Simulation summary

crystal & space group & case & theory & remark & magnetic moment [μB per atom] & experiment \\
\hline
Co1 O4 Sb1 & I-4m2 & under biaxial strain of -0.8% in the (100) plane & PBEsol & doubtful & 0.17 & - \\
molybdenum iron gallium germanide Mo3Fe3GaGe & Pm & at the lattice parameters of Mo3Fe3SnGe & PBEsol & - & 0.83 & - \\
sodium copper palladium fluoride Na4CuPdF8 & P-1 & under biaxial strain of -1.6% in the (100) plane & PBEsol & - & 0.07 & - \\
iron gallium phosphide Fe3GaP & Pm-3m & - & WC & - & 1.05 & - \\
Ni-Ag compound NiAg & P-6m2 & - & r2SCAN & doubtful & 0.25 & - \\
Ta-W-Co compound TaWCo6 & P4/mmm & -1.2% [110] uniaxial strain & PBEsol & doubtful & 0.00 & - \\
copper chromium oxide CuCrO2 & C2/m & (001) biaxial strain, ε∥ = +1%, ε⊥ = 0 & mBJ & - & 0.00 & - \\
Co-Au-Sn compound Co3Au3Sn2 & R3m & - & RPBE & - & 0.51 & - \\
KCrGeO4 & P213 & - & r2SCAN & - & 0.43 & - \\
Gd1 H3 O3 & P6_3/m & - & r2SCAN & - & 1.00 & saturation moment per atom = 0.9986 μB (powder, in a saturating field, 2 K, SQUID magnetisation) \\
Ni3TeO6 & R3 & spins alternating (10-10) planes & PBE & - & 0.00 & - \\
sodium nickel telluride NaNiTe2 & C2/c & - & PBE & - & 0.05 & - \\
Fe-Co-Pd-Ni compound Fe2Co2PdNi3 & Pmm2 & - & PBEsol & - & 1.38 & - \\
iron aluminum boride Fe2AlB2 & Cmmm & (001) biaxial strain, ε∥ = +1.6%, ε⊥ = 0 & PBE & - & 0.53 & unstrained Fe2AlB2 (orthorhombic Fe2AlB2 type, Cmmm): saturation moment per atom = 0.5 μB (powder, SQUID magnetometry) \\
brownmillerite Ca2CoAlO5 & - & - & r2SCAN & - & 0.00 & - \\
fct CoPt & - & - & WC & - & 1.10 & net moment = 1.2 μB/atom \\
lanthanum ruthenium aluminum oxide La2RuAlO6 & P4/mmm & under 12 GPa pressure & PBE & - & 0.04 & - \\
V-Mn-Sn compound V3Mn3Sn2 & P-6m2 & - & PBEsol & - & 0.45 & - \\
Cs2NiBi2 & Cmcm & - & PBE & - & 0.00 & - \\
Rb4MgCo3F12 & Im-3m & - & PBE+U & - & 0.15 & - \\
Mn1 P1 S3 & C2/m & (001) biaxial strain, ε∥ = +3%, ε⊥ = 0 & rev-vdW-DF2 & - & 0.00 & - \\
cerium lanthanum telluride CeLaTe6 & - & 2D sheet, +0.5% in-plane biaxial strain & PBEsol & doubtful & 0.08 & - \\
lead vanadium germanide PbVGe2 & P3m1 & at the lattice parameters of PbSiGe2 & PBE & - & 0.08 & - \\
lithium chromium telluride LiCrTe2 & P-3m1 & - & rSCAN & - & 0.75 & - \\